First-principles data

UBC (Cmcm), +1.6% biaxial strain in the (001) plane | PET-OMat-S (machine-learned potential) | V/N 12.1 A^3/atom
rhombohedral EuCa6 (R-3) | HSEsol | V/N 43.6 A^3/atom
orthorhombic Zr4N3 (Cmmm) | PET-OMAD-S (machine-learned potential) | V/N 13.5 A^3/atom
FePt4Zn (P4/mmm), -4.5% biaxial strain in the (001) plane | DFT-LDA | V/N 13.3 A^3/atom
C15 ZrFe2 (Fd-3m), -1% biaxial strain in the (001) plane | DFT (PBEsol) | V/N 13.7 A^3/atom; vs observed: unstrained ZrFe2 (Fd-3m): volume 14.83 Å³/atom (diffraction)
trigonal RbLiMoO4 (P31c) | vdW-DF-cx | V/N 18.2 A^3/atom
rhombohedral RbZn4P3 (R-3m) | PBEsol+D3(BJ) | V/N 19.3 A^3/atom; vs observed: RbZn4P3 (P4/mmm): volume 20.74 Å³/atom (200 K, diffraction)
cubic TiNiPtAl (F-43m) | r2SCAN meta-GGA | V/N 13.9 A^3/atom
orthorhombic PbCdSn2Te4 (Imma) | r2SCAN meta-GGA | V/N 31.9 A^3/atom
tetragonal TaNi6Cd (P4/mmm), -3% biaxial strain in the (001) plane | DFT (PBEsol) | V/N 11.8 A^3/atom
triclinic CuInSeS (P1), P1 order with 58% unlike pairs | DFT (PBEsol) | V/N 22.4 A^3/atom
rhombohedral ZrNb3Se8 (R-3m), +2.4% biaxial strain in the (0001) plane | r²SCAN+rVV10 | V/N 24.4 A^3/atom
CClN (Pmmn) | PBEsol+D3(BJ) | V/N 19.1 A^3/atom; vs observed: volume 21.63 Å³/atom (diffraction)
monoclinic AgCd2GaSe4 (Cm), +2% biaxial strain in the (010) plane | BLYP | V/N 30.7 A^3/atom
triclinic Cd3STe2 (P1) | PET-OMat-S (machine-learned potential) | V/N 29.1 A^3/atom
orthorhombic Pb3ZnSSe3 (Amm2), at 1 GPa | HSE06 hybrid DFT | V/N 27.2 A^3/atom
C22H16N2 (P21/c), at 2 GPa | PET-OMAD-S+D3(BJ) (machine-learned potential) | V/N 8.4 A^3/atom; vs observed: C22H16N2 (P21/c) at ambient pressure: volume 10.29 Å³/atom (120 K, diffraction)
trigonal WTaSi4C6 (P3m1) | r2SCAN meta-GGA | V/N 11.4 A^3/atom
tetragonal Nb5Ni2 (I4/mmm) | r²SCAN+rVV10 | V/N 15.8 A^3/atom
tetragonal Ca2CrO3I (P4/nmm) | rVV10 | V/N 17.1 A^3/atom
Xe (Fm-3m), at 4 GPa | r²SCAN+D3(BJ) | V/N 42.1 A^3/atom
hexagonal diamond Si (P63/mmc) | PET-OMat-S (machine-learned potential) | V/N 20.4 A^3/atom; vs observed: Si (Fd-3m): volume 20.02 Å³/atom (300 K, diffraction)
CsCl-type MnPd, -1.2% biaxial strain in the (001) plane | HSE06 hybrid DFT (remark: not the ground state) | V/N 15.8 A^3/atom; vs observed: unstrained MnPd (Pm-3m): volume 15.63 Å³/atom (diffraction)
tetragonal Re4Fe2PtNi3 (P4mm) | DFT (PBEsol) | V/N 12.6 A^3/atom
tetragonal CdS (P42/mnm) | PET-OMAD-S+D3(BJ) (machine-learned potential) | V/N 25.3 A^3/atom; vs observed: CdS (F-43m): volume 24.81 Å³/atom (diffraction)
monoclinic BaTi2AlO6 (Cm), -2% uniaxial strain along [001] | r2SCAN meta-GGA | V/N 11.1 A^3/atom
monoclinic ordered Mg0.5Zn0.5PbP2O8 (C2/m) | DFT (PBEsol) | V/N 12.1 A^3/atom
trigonal CsLiZrF6 (P312) | r2SCAN meta-GGA | V/N 18.5 A^3/atom
monoclinic MgSn3PbSe5 (Cm), +0.5% uniaxial strain along [001] | DFT (PBEsol) | V/N 25.8 A^3/atom
rhombohedral Bi2RuTiO6 (R-3m), at 4.5 GPa | MACE-MPA-0+D3(BJ) (machine-learned potential) | V/N 12.4 A^3/atom
monoclinic PtTe2O8 (C2/m) | r²SCAN+rVV10 (remark: doubtful: two programs disagree under rev-vdW-DF2) | V/N 14.2 A^3/atom
orthorhombic YRuO3 (Pnma) | TM | V/N 11.5 A^3/atom